First-principles data

rhombohedral TiVGe<sub>2</sub> (No. 166) / LAK / cell volume per atom: 16.9 A^3/atom
In2GaSb3 (I-4m2) / PBEsol+D3 / cell volume per atom: 32.3 A^3/atom
monoclinic TiNbGeSi<sub>3</sub> (No. 5) / SevenNet-0 (machine-learned potential) / cell volume per atom: 15.0 A^3/atom
rutile (TiO<sub>2</sub>), -1% isotropic strain within the (001) plane / Buckingham (force field) / cell volume per atom: 10.0 A^3/atom; vs experiment: unstrained TiO2 (P42/mnm): volume 10.41 Å³/atom (diffraction)
Ge2SbInTe5 (P3m1) / LDA / cell volume per atom: 28.2 A^3/atom
monoclinic BeCd<sub>2</sub>HgS<sub>4</sub> (No. 6) / PET-OMAD-S (machine-learned potential) / cell volume per atom: 21.7 A^3/atom
SiGe (P-6m2), +1.6% uniaxial strain along [11-20] / Tersoff (force field) / cell volume per atom: 21.5 A^3/atom
orthorhombic TiWO<sub>5</sub> (No. 38) / PBEsol / cell volume per atom: 12.9 A^3/atom
hexagonal Zr<sub>4</sub>Al<sub>3</sub> (No. 191), +1.2% isotropic strain within the (0001) plane / CHGNet 0.3.0 (machine-learned potential) / cell volume per atom: 20.1 A^3/atom
trigonal BiI<sub>3</sub> (No. 147), +3.6% isotropic strain within the (0001) plane / PBE+D3(BJ) / cell volume per atom: 47.9 A^3/atom; vs experiment: unstrained BiI3 (P-3): volume 41.94 Å³/atom (diffraction)
trigonal ordered AlSe<sub>0.5</sub>S<sub>0.5</sub> (No. 156) / PET-OMAD-S+D3(BJ) (machine-learned potential) / cell volume per atom: 21.9 A^3/atom
monoclinic ordered Hg<sub>2</sub>Sn<sub>0.5</sub>Ge<sub>0.5</sub>Se<sub>4</sub> (No. 5), +1.2% uniaxial strain parallel to [010] / r2SCAN / cell volume per atom: 28.3 A^3/atom